First-principles data

optB86b-vdW predicts that Li2Cu3H (P-3m1) has a magnetization M of 0.0 μB/atom.
HSE06 hybrid DFT predicts that CdZn3O4 (Pmn21, no. 31) has a calculated band-gap energy of 2.0 eV. As measured, CdZn3O4 (alloy, P63mc) has a band gap of 2.46 eV (film, near-band-edge luminescence).
r2SCAN+rVV10 predicts that LiY2Ir2I2 (R-3m) has a magnetization M of 0.0 μB/atom.
r2SCAN meta-GGA gives orthorhombic calcium silicon nitride an ion-clamped dielectric constant of 4.63, a lowest optical phonon frequency of 56 cm⁻¹, a highest zone-centre phonon wavenumber with the longitudinal-optical (LO) correction of 1033 cm⁻¹ and an inverse effective dielectric constant (1/ε∞ − 1/ε_0) of 0.149.
r2SCAN+rVV10 gives YRu (Pm-3m, no. 221) a calculated band-gap energy of 0.0 eV.
PBEsol, quasi-harmonic to first order predicts that MoAlB MAB phase (Cmcm) has an orientationally averaged linear TEC α at T = 300 K (GGA-PBEsol) of 7.0 ×10⁻⁶ K⁻¹, a PBEsol mean coefficient of linear thermal expansion (CLTE) between 300 and 1000 K of 8.3 ×10⁻⁶ K⁻¹, a PBEsol Grüneisen parameter γ at 300 K of 1.62 and a (∂P/∂T)_V at 300 K from PBEsol of 4.51 MPa/K. Measurements on it find a linear thermal expansion coefficient of 9.5 10⁻⁶/K (polycrystal, 298 to 1573 K, push-rod dilatometry).
r2SCAN+rVV10 gives HgO (C2/c) a formation energy of -0.4 eV per atom. Experimentally, HgO (montroydite, Pnma) has a formation enthalpy of -21.71 kcal/mol, or -0.4707 eV/atom (red form).
DFT (PBEsol) predicts that 1T-HfTe2 (P-3m1) has a resistivity anisotropy ρ_max/ρ_min of 2.35 and a phonon-limited electrical resistivity at 300 K in the lowest-resistivity direction of 49.55 μΩ·cm.
a learned potential, on a structure that the potential relaxed and DFT didn't predicts that NbNiP8 (P-31c) has an equilibrium volume V0 from ML force field relaxation only (no DFT relaxation) of 15.05 Å^3/atom, a ΔEf with both energy and relaxation from an ML potential instead of DFT of -0.382 eV per atom and an energy relative to competing phases from a machine-learning potential, on a geometry optimized with the potential but not with DFT of -6 meV per atom.
r2SCAN+rVV10 predicts that Ge2TeSe (P63mc) has a V/N of 26 Å^3/atom.
HSE06 hybrid DFT predicts that Ca(ClO2)2 (calcium chlorite) (Ccce, no. 68) has a calculated direct band gap of 4.33 eV.
r2SCAN meta-GGA predicts that NbSeCl (R3m, no. 160) (gap: own, wavelength: 589, thickness: 500) has a Δn(589 nm) of 1.971.